{"compound": "BaNiO2", "space_group": "Cmcm", "system": "interstitial H", "method": "the study of a defect (r2SCAN, against HSE06's band edges)", "formation energy of the defect with the Fermi level at mid-gap, under growth conditions that favour it [eV]": 1.35}
{"compound": "IrB2", "space_group": "Pmmn", "system": "(110) surface", "method": "r2SCAN+rVV10", "surface energy per unit area [J/m2]": 1.43}
{"compound": "orthorhombic Al12Pt (171) surface", "space_group": "Cmmm, no. 65", "method": "r2SCAN", "work function [eV]": 4.27}
{"compound": "Hf2ZrB6", "space_group": "P6/mmm", "system": "interstitial H", "method": "r2SCAN", "binding energy Eb of one inserted H atom [eV]": -1.75, "relaxation volume of one H interstitial [Å^3]": 2.2, "change in the cell's net magnetic moment due to a single hydrogen interstitial [μ_B]": 0.00}
{"compound": "rhombohedral PaAcO4", "space_group": "R-3m, no. 166", "method": "PET-OMat, on slabs that it relaxed and DFT didn't", "Wulff-averaged surface energy from slabs optimized solely with a machine-learned force field [J/m2]": 0.61, "area fraction of the dominant facet family in the Wulff shape (slabs relaxed by MLIP only) [%]": 96, "flatness of the Wulff polyhedron from surface slabs optimised solely by an ML potential": 1, "elongation of the equilibrium crystal habit, based on surface slabs optimised with a machine-learned potential alone": 1.84, "ECS sphericity from surface slabs optimised with an ML potential alone": 0.78}
{"compound": "tetragonal Pb2Pt5TiCs", "space_group": "P4/mmm, no. 123", "method": "r2SCAN+rVV10", "mass density [g/cm^3]": 12.87, "E_hull (compound itself excluded from the hull) [meV/atom]": -49, "cohesive energy (E_coh) [eV/atom]": 5.36, "density of states at the Fermi level [per eV per atom]": 0.38}
{"compound": "CuGaO2, doped with 10^20.6 cm⁻³ Mg, grown at 400 °C with anion share 0.5 and copper share 1", "method": "HSE06 defect energies in mass-action equilibrium", "decimal logarithm of the hole number density per cubic centimetre": 18.77, "log10 of the compensating charge density in cm⁻³": 12.31}
{"compound": "tetragonal RhThSbP", "space_group": "P4/nmm, no. 129", "method": "PBEsol", "net spin moment [μB/atom]": 0.00}
{"compound": "negatively charged NV center in diamond with back-site silicon at a strain of (−1.4%, +0.4%, +1%)", "method": "Our DFT code (PBE, 216 sites)", "axial ZFS parameter [MHz]": 2236, "rhombic fine-structure parameter E [MHz]": 27.4, "isotropic ¹³C hyperfine coupling constant A_iso at C1 [MHz]": 137}
{"compound": "trigonal BiAc2I2", "space_group": "P-3m1, no. 164", "method": "vdW-DF3-opt2", "exfoliation energy per unit area [meV/Å²]": 12.9}
{"compound": "YNi4As2", "space_group": "P42/mnm", "system": "(110) surface, no spin", "method": "r2SCAN", "surface energy per unit area [J/m2]": 1.52}
{"compound": "trigonal CaI2", "space_group": "P-3m1, no. 164", "method": "r2SCAN", "clamped-ion permittivity ε∞ computed with the r2SCAN functional": 3.57}
{"compound": "ilmenite-type CuVO3", "space_group": "R-3", "method": "r2SCAN+rVV10", "volume per atom [Å^3/atom]": 9.8}
{"compound": "triclinic Fe2CoAsTe5 (100) surface", "space_group": "P-1, no. 2", "method": "r2SCAN+rVV10", "surface energy per unit area [J/m2]": 0.57}
{"compound": "tetragonal SrO2", "space_group": "I4/mmm, no. 139", "method": "r2SCAN", "net spin moment [μB/atom]": 0.00}
{"compound": "tetragonal Sn2Cu2ZrMg (001) surface", "space_group": "P-4m2, no. 115", "method": "PET-MAD, on a structure that it relaxed and DFT didn't", "adsorption energy of atomic hydrogen with the structure optimized and evaluated by a machine-learning potential [eV]": -0.85}
{"compound": "KRaAs", "space_group": "F-43m", "method": "HSE06", "calculated band-gap energy [eV]": 1.10}
{"compound": "tetragonal Cu9Tl2Se6", "space_group": "P4/mmm, no. 123", "method": "r2SCAN+rVV10", "net spin moment [μB/atom]": 0.00}
{"compound": "BaAuGa", "space_group": "Pnma", "system": "(101) surface", "method": "r2SCAN", "work function [eV]": 1.97}
{"compound": "hexagonal Rh3LaB2 (11-21) surface", "space_group": "P6/mmm, no. 191", "method": "r2SCAN", "surface energy per unit area [J/m2]": 1.63}
{"compound": "LaRhGa", "space_group": "Pnma", "system": "(101) surface", "method": "RPBE", "remark": "on (101), nearest to Ga and Rh", "RPBE energy of N2 fragments coadsorbed on neighboring sites [eV]": -0.37}
{"compound": "tetragonal Be2BaN2", "space_group": "I4/mcm, no. 140", "method": "the study of doping limits (r2SCAN+rVV10, against HSE06's band edges)", "p-type doping limit relative to the valence band maximum [eV]": 0.21, "EC − EF at the n-type doping limit [eV]": -1.32, "larger of the n-type and p-type doping limits [eV]": 0.21}
{"compound": "monoclinic Co4Th4Ge12H", "space_group": "Cm, no. 8", "system": "no spin", "method": "r2SCAN", "mass density [g/cm^3]": 9.20, "cohesive energy (E_coh) [eV/atom]": 4.80, "density of states at the Fermi level [per eV per atom]": 0.243}
{"compound": "tetragonal Au2Ir3B2", "space_group": "P-4m2, no. 115", "method": "r2SCAN", "volume per atom [Å^3/atom]": 13.2}
{"compound": "GaAs–GaSb alloy (50% GaSb) doped with Zn to 10^18.17 cm⁻³, grown at 430 °C, anion share 0.6 and a hydrogen partial pressure of 10^−1 bar, with a post-growth anneal at 400 °C", "method": "VASP (PBEsol with hybrid band edges)", "remark": "in holes, at the solubility limit", "log10 of the doping limit in cm⁻³": 19.66}
{"compound": "K2Ge2O3", "space_group": "I213", "method": "G0W0 from r2SCAN, before the exciton", "calculated QP gap Eg (G₀W₀, no e–h interaction) [eV]": 3.37}
{"compound": "orthorhombic Al2TeSe2", "space_group": "Cmc21, no. 36", "method": "r2SCAN+rVV10", "calculated band-gap energy [eV]": 2.21}
{"compound": "YThV2Si2", "space_group": "P4mm", "method": "r2SCAN", "volume per atom [Å^3/atom]": 19.9}
{"compound": "trigonal Ni2BiNaO6", "space_group": "P312, no. 149", "method": "r2SCAN+U", "formation energy per atom [eV/atom]": -1.10}
{"compound": "CsYHgSe3", "space_group": "Cmcm", "method": "HSE06", "calculated band-gap energy [eV]": 2.36, "experiment": "band gap = 2.54 eV (single crystal, (001) face, single-crystal optical absorption)"}
{"compound": "orthorhombic YTe5", "space_group": "Cmcm, no. 63", "method": "r2SCAN+rVV10", "exfoliation energy per unit area [meV/Å²]": 16.7}
{"compound": "tetragonal RhPaSi3", "space_group": "I4mm, no. 107", "method": "r2SCAN", "net spin moment [μB/atom]": 0.12}